{"compound": "α-quartz GeO2", "space_group": "P3121", "method": "SevenNet-l3i5 (machine-learned potential)", "atomic volume [A^3/atom]": 14.4, "lab value": "volume 13.53 Å³/atom (diffraction)"}
{"compound": "ScZn3", "space_group": "P63/mmc", "method": "GGA-PBE", "atomic volume [A^3/atom]": 16.6}
{"compound": "orthorhombic Pd3Pt2", "space_group": "Immm", "method": "EAM (force field)", "atomic volume [A^3/atom]": 14.7}
{"compound": "monoclinic Al2InPAs2", "space_group": "Cm", "method": "SevenNet-0+D3(BJ) (machine-learned potential)", "atomic volume [A^3/atom]": 23.5}